We ran HSE06+D3 on ZrS2 (P63mc) (-4.5% biaxial strain in the (0001) plane) and found that its lowest optical phonon at the zone centre (negative if imaginary) is 17.02 cm⁻¹.
When PdPtAgGa (I4/mmm) is calculated with HSE06, the volume is 15 Å³ per atom.
We ran optB88-vdW on C6NbTa4Ti (C2/m) and found that its density of states within about 0.4 eV of the Fermi level is 0.320 states/eV per atom.
We ran LDA on Al8NiPt3 (Pm-3m) and found that its volume is 16 Å³ per atom.
We ran r2SCAN on InSbSn (P3m1) (remark: without LO-TO splitting) and found that its top optical phonon is 126 cm⁻¹.
When yttrium niobate (F-43m) is calculated with vdW-DF3-opt1, the shear modulus (Hill average) is 8.62 GPa, the Young's modulus (Hill average) is 24.79 GPa, the elastic constant C11 is 74.33 GPa, the elastic constant C12 is 62.49 GPa and the elastic constant C44 is 11.09 GPa.
We ran SevenNet-0+D3(BJ) (machine-learned potential) on antimonselite (antimony triselenide) (biaxially strained by -2% in the (010) plane) (remark: without LO-TO splitting) and found that its top optical phonon is 194 cm⁻¹. When unstrained Sb2Se3 (orthorhombic Pbnm, Pnma) is measured, the highest zone-centre phonon is 213.3 cm⁻¹ (single crystal, Raman spectroscopy).
We ran rVV10 on Pt2S2Se4Sn (C2) and found that its lowest optical phonon at the zone centre (negative if imaginary) is 65.72 cm⁻¹.